optB88-vdW gives Bi2ScHf3As2 [P3m1, No. 156] a mean atomic volume of 23.2 Å³/atom.
DFT-PBEsol gives TiMnAgS4 [Imma, No. 74] (ε_biax = +1.5% in the (001) plane) a mean atomic volume of 18.4 Å³/atom.
DFT-r2SCAN predicts that CuNpPO [P4/nmm, No. 129] (ε_[001] = +1.6%, uniaxial) has a mean atomic volume of 14.9 Å³/atom. In experiments on unstrained CuNpPO (P4/nmm), the volume is 14.57 Å³/atom (100 K, diffraction).
EAM (force field) gives W6Cu7 [R-3m] (+2% uniaxial strain along [1-100]) a mean atomic volume of 13.9 Å³/atom.
SevenNet-0 (machine-learned potential) predicts that Hf4Si2CO [P-3m1] (remark: doubtful: it relaxed to a cell whose proportions differ from the given one's by over 8%) has a mean atomic volume of 15.3 Å³/atom.
EAM (force field) predicts that Pt5Ta [P-62m, No. 189] has a mean atomic volume of 15.7 Å³/atom.
EAM (force field) gives Al5Ni4Cu [P3m1, No. 156] (under an applied pressure of 2 GPa) (remark: doubtful: it relaxed to a cell whose proportions differ from the given one's by over 8%) a mean atomic volume of 13.4 Å³/atom.
r2SCAN+SOC gives TaVGe [Imma] a mean atomic volume of 15.0 Å³/atom.
GAM gives VCrF6 [R-3, No. 148] a mean atomic volume of 12.8 Å³/atom.
DFT-PBEsol predicts that LiF2H [R-3m] has a mean atomic volume of 8.4 Å³/atom.
WC gives InNa3Cl6 [R-3, No. 148] a mean atomic volume of 25.9 Å³/atom.
DFT-PBEsol gives Cd3Sn3SSe5 [P3m1, No. 156] a mean atomic volume of 31.2 Å³/atom.
DFT-PBEsol gives Au5W [P-62m, No. 189] a mean atomic volume of 16.9 Å³/atom.
DFT-PBEsol gives Fe5Nb4Sc [P4/mmm, No. 123] (ε_[100] = +1.2%, uniaxial) a mean atomic volume of 14.0 Å³/atom.
DFT-PBEsol gives L12 TiPd3 [Pm-3m] a mean atomic volume of 14.5 Å³/atom. When it is measured, the volume is 13.94 Å³/atom (diffraction).
PET-OMAD-S+D3(BJ) (machine-learned potential) gives C2H4N2O2 [P21/c, No. 14] (under an applied pressure of 3 GPa) a mean atomic volume of 7.5 Å³/atom. In the lab, C2H4N2O2 (P21/c) at ambient pressure shows a volume of 9.30 Å³/atom (diffraction).
PET-MAD-S 1.6 (machine-learned potential) gives Au2InSb [P4/mmm, No. 123] (ε_[100] = +1%, uniaxial) a mean atomic volume of 23.0 Å³/atom.
DFT (LDA) gives Bi4Au4Ca [I4/m, No. 87] a mean atomic volume of 25.3 Å³/atom.
r2SCAN+D3(BJ) gives TiTe2 [P63mc, No. 186] a mean atomic volume of 27.5 Å³/atom. Experimentally, TiTe2 (P-3m1) has a volume of 26.76 Å³/atom (diffraction).
DFT-PBEsol predicts that Ga4V2Sc [I4/mmm, No. 139] (under an applied pressure of 8 GPa) has a mean atomic volume of 14.3 Å³/atom.
LAK gives IrZr3 [Pm-3n, No. 223] a mean atomic volume of 20.6 Å³/atom. Experiment gives IrZr3 (I-42m) a volume of 20.59 Å³/atom (diffraction).
PET-OMat-S (machine-learned potential) predicts that Al2MnMo3C2 [P3m1, No. 156] has a mean atomic volume of 12.8 Å³/atom.
DFT-r2SCAN gives Al7P6Sb [Cm, No. 8] (ε_[010] = +1.5%, uniaxial) a mean atomic volume of 21.7 Å³/atom.
DFT (LDA) predicts that IrBa2O4 [I4/mmm, No. 139] (ε_biax = +1% in the (001) plane) has a mean atomic volume of 14.9 Å³/atom.
DFT-HSE06 predicts that Au3AlO6 [C2/m, No. 12] (ε_[010] = -0.5%, uniaxial) has a mean atomic volume of 12.2 Å³/atom.
rVV10 gives Re2Mo2S3Te5 [P3m1, No. 156] (under an applied pressure of 1 GPa) a mean atomic volume of 22.7 Å³/atom.
PET-OMat-S (machine-learned potential) gives MnY2S4 [Fd-3m, No. 227] (ε_[001] = +1%, uniaxial) a mean atomic volume of 24.4 Å³/atom.
DFT-PBEsol gives ZnFe2RuC [P4/mmm, No. 123] a mean atomic volume of 11.2 Å³/atom.
r2SCAN+D3(BJ) predicts that Bi3InS2Te4 [R3m] has a mean atomic volume of 30.6 Å³/atom.
DFT-PBEsol gives LaMnNP [P4/nmm] (spins alternating (110) planes) a mean atomic volume of 14.4 Å³/atom.
DFT-r2SCAN predicts that PtCo8Nb3 [P3m1, No. 156] (under an applied pressure of 6 GPa) has a mean atomic volume of 12.4 Å³/atom.
DFT-HSE06 predicts that GaBa2O4 [I4/mmm, No. 139] has a mean atomic volume of 15.2 Å³/atom.